Calculations on trigonal PbAl2ZrO6 (P-3m1) with r²SCAN yield an atomic volume of 12.2 Å^3/atom.

Calculations on layered perovskite dipotassium tetrafluorozincate with r²SCAN yield an atomic volume of 15.3 Å^3/atom. In experiments on K2ZnF4 (I4/mmm), the volume is 15.42 Å³/atom (diffraction).

With GGA-PBEsol, we obtain for MnNi3 (I4/mmm) an atomic volume of 10.7 Å^3/atom. In experiments on MnNi3 (Pm-3m), the volume is 11.60 Å³/atom (diffraction).

Calculations on monoclinic Mg2Zn4In3GaO12 (Pm) with LDA yield an atomic volume of 12.1 Å^3/atom.

With vdW-DF2, we obtain for trigonal ScCuS2 (P3m1) an atomic volume of 19.9 Å^3/atom. Experiment gives it a volume of 18.40 Å³/atom (diffraction).

With r²SCAN, we obtain for cubic Ti2MoRh (Fm-3m) an atomic volume of 15.0 Å^3/atom.

Calculations on monoclinic GdMnSb2O8 (P2) with SevenNet-0 (machine-learned potential) yield an atomic volume of 12.8 Å^3/atom.

With HSE, we obtain for B1 lutetium monosulfide an atomic volume of 19.4 Å^3/atom. When it is measured, the volume is 19.21 Å³/atom (diffraction).

Calculations on orthorhombic Mg3Pd2Au4Zn3 (Imm2) with GGA-PBEsol yield an atomic volume of 15.6 Å^3/atom.

With PET-OMAD-S (machine-learned potential), we obtain for tetragonal Sc3Mo4 (I4/mmm) an atomic volume of 18.2 Å^3/atom.

With HSE, we obtain for rhombohedral Pb2Cd2SnSe5 (R-3m) an atomic volume of 26.3 Å^3/atom.

With r²SCAN, we obtain for SrGaSb (Pnma) an atomic volume of 30.7 Å^3/atom.

Calculations on orthorhombic Mg2Cd4Y3Ag3 (Imm2) with OFR2 yield an atomic volume of 21.0 Å^3/atom.

With SevenNet-0 (machine-learned potential), we obtain for SrCa3Al4O10 (P1) an atomic volume of 11.9 Å^3/atom.

With r²SCAN, we obtain for trigonal Cs2MgFeH6 (P-3m1) an atomic volume of 16.4 Å^3/atom.

With MACE-MPA-0 (machine-learned potential), we obtain for CaSnP2O8 (C2/m) an atomic volume of 13.3 Å^3/atom.

With rev-vdW-DF2, we obtain for monoclinic In2Sb3GaTe9 (Cm) an atomic volume of 31.3 Å^3/atom.

With GGA-PBEsol, we obtain for rhombohedral YZrTiNi9 (R3m) an atomic volume of 12.8 Å^3/atom.

Calculations on monoclinic YCuSTe (P21/c) with r2SCAN+SOC yield an atomic volume of 21.7 Å^3/atom.

With HSE, we obtain for orthorhombic K2AuCoO4 (Amm2) an atomic volume of 18.8 Å^3/atom.

With EAM (force field), we obtain for orthorhombic Ti6Co2NiPd3 (Cmmm) an atomic volume of 15.4 Å^3/atom.

With LAK, we obtain for rhombohedral La2YScO6 (R3) an atomic volume of 15.6 Å^3/atom.

With GGA-PBEsol, we obtain for hexagonal CsY2TlSe4 (P-6m2) an atomic volume of 29.5 Å^3/atom.

Calculations on PdF4 (Cmce) with rVV10 yield an atomic volume of 12.4 Å^3/atom. Experiment gives PdF4 (Fdd2) a volume of 12.57 Å³/atom (diffraction).